DFT results

Calculations on CuIn4 (No. 12) with PBEsol yield a volume of 22.4 Å³/atom.
Calculations on CdIn2Se4 (No. 121) with PBEsol yield a volume of 28.0 Å³/atom.
With GFN1-xTB (tight binding), we obtain for Ga2Al2SbPAs2 (Aem2) a shear modulus (Hill average) of 26.73 GPa, a Young's modulus (Hill average) of 70.46 GPa, a highest zone-centre vibration of the computed cell of 386.7 cm⁻¹, an energy relative to the Fmm2 order of 7.327 meV/atom, a Poisson's ratio (Hill average) of 0.318 and a Vickers hardness (empirical estimate) of 4.037 GPa.
Calculations on ordered Hf0.75Ti0.25O2 (No. 21) with PW91 yield a mean electron mass of 0.94 m_e.
With PBEsol, we obtain for SrPb2Si2 (No. 164) a volume of 27.9 Å³/atom.
Calculations on CaFeOS (No. 36) (at 8 GPa) with PBE yield a net moment of 0.00 μB/atom.
When unstrained ScAlO3 (Pnma) is measured, the volume is 9.30 Å³/atom (283 K, diffraction). Calculations on ScAlO3 (No. 161) (-0.8% biaxial strain in the (0001) plane) with LDA yield a volume of 9.4 Å³/atom.
With PBE, we obtain for K2CuSbCl6 (No. 225) a calculated band gap of 0.62 eV.
Calculations on Ga3AlO6 (Cm) (-1% uniaxial strain along [010]) with GFN1-xTB (tight binding) yield a volume of 11.0 Å³/atom.
Calculations on LiScVS4 (No. 10) with SevenNet-l3i5 (machine-learned potential) yield a bulk modulus of 35 GPa.
Calculations on Li2Mg2CO (No. 160) with MACE-MPA-0 (machine-learned potential) yield a volume of 11.4 Å³/atom.
With MACE-MPA-0 (machine-learned potential), we obtain for NiAs-type PtBi (P63/mmc) a bulk modulus of 101 GPa.